| compound | symmetry | theory | result | measured |
|---|---|---|---|---|
| CrSBr | Pmmn, no. 59 | HSE06 | theoretical Eg^dir 1.87 eV | optical gap 1.37 eV (20 K, exciton resonance from polarised reflectance) |
| spinel CdIn2Se4 | - | r2SCAN | density 5.84 g/cm3; energy relative to the most stable decomposition products 19 meV/atom; E_coh per atom 3.00 eV per atom | CdIn2Se4 (P-42m): density 5.54 g/cm³ (direct experimental density, not x-ray) |